Computed values

Calculations on YGaN$_2$ (space group P4/mmm, no. 123) with GGA-PBEsol (remark: without LO-TO splitting) yield a highest phonon wavenumber at q = 0 (without LO–TO splitting) of 554 cm-1.
Calculations on ordered HgS$_{0.5}$Se$_{0.5}$ (space group P3m1, no. 156) (under biaxial strain of -2.25% in the (0001) plane) with PET-OMat-S (machine-learned potential) yield an elastic strain energy of 6.921 meV atom⁻¹ and an average in-plane normal stress (+ tensile, − compressive) of -1.727 GPa.
Calculations on La2TaSbO8 (space group Cm) (+2% biaxial strain in the (010) plane, other dimensions held) with PET-OMAD-S+D3(BJ) (machine-learned potential) yield an elastic strain energy of 8.109 meV atom⁻¹ and an average in-plane normal stress (+ tensile, − compressive) of 4.604 GPa.
With r2SCAN+rVV10, we obtain for GeSSe (space group P3m1) (+2% uniaxial strain along [11-20]) an average DOS within approximately ±0.2 eV of the Fermi level of 0.158 states/eV per atom.
With PET-OMat-S+D3(BJ) (machine-learned potential), we obtain for SnPt2S6 (space group P-3m1) a volume of 19.0 Å³/atom.
With GFN1-xTB (tight binding), we obtain for ordered Hf$_{0.25}$Ti$_{0.75}$N (space group P4/mmm, no. 123) (under biaxial strain of -0.5% in the (001) plane) an elastic strain energy of 0.622 meV atom⁻¹ and an average in-plane normal stress (+ tensile, − compressive) of -2.394 GPa.
With HSE06@PBE, we obtain for Ge$_8$SSe$_4$Te$_3$ (space group Pm, no. 6) (uniaxial ε_[010] = +4.5%, ε$_⊥$ = 0) a calculated energy band gap of 0.96 eV.
Calculations on Mn2ZnS3 (space group C2/m) (Immm order) with r²SCAN (remark: not the ground state) yield a magnetic moment of 1.65 μB per atom.
With DFT-LDA, we obtain for rock-salt ScS (space group Fm-3m) a volume of 16.6 Å³/atom. In the lab, it shows a volume of 17.23 Å³/atom (diffraction).
With PBE+U, we obtain for InFe$_3$O$_6$ (space group R3, no. 146) (remark: doubtful) a directionally averaged hole effective mass (harmonic mean) of 1.515 m_0.
Calculations on mercury selenide (space group P3$_2$21, no. 154) with HSE yield a calculated minimum direct band gap of 1.833 eV. As measured, HgSe (F-43m) has a band gap of 0.0 eV (zero-gap material).
With r²SCAN, we obtain for Ta2S5 (space group Pbam) a ρ of 4.689 g/cm3, a mean distance to the closest neighbouring atom of 2.293 Å, a cell parameter a of 6.048 Å, a b-axis length of 15.40 Å, a c-axis length of 3.971 Å and a minimum distance from Ta to any other atom of 2.253 Å.
With rev-vdW-DF2, we obtain for TlGaSeTe (space group R3m, no. 160) (remark: doubtful: it includes the strain energy of another functional's geometry) an E$_{form}$ of -0.19 eV/atom.
With PBE+D3(BJ), we obtain for VSnSe$_4$ (space group P2/m, no. 10) (uniaxial ε_[001] = +3.6%, ε$_⊥$ = 0) an average DOS within approximately ±0.2 eV of the Fermi level of 0.586 states/eV per atom, an electron spin polarization in an energy window around E$_F$ of 39.94 %, a largest atomic spin magnetic moment of 0.874 μ_B, an elastic strain energy of 10.03 meV atom⁻¹ and a uniaxial stress (tension positive) of 3.831 GPa.
Calculations on GaAlO$_3$ (space group Cm, no. 8) with rev-vdW-DF2 yield a calculated minimum direct band gap of 3.253 eV. Experimentally, GaAlO3 (alloy, R-3c) has a band gap of 6.45 eV (film, XPS energy-loss onset).
With r²SCAN, we obtain for Cd$_5$S$_2$SeTe$_2$ (space group R3m, no. 160) (uniaxially strained by -0.75% along [0001]) a lowest ω$_{opt}$(Γ) (< 0 if imaginary) of 20.85 cm-1.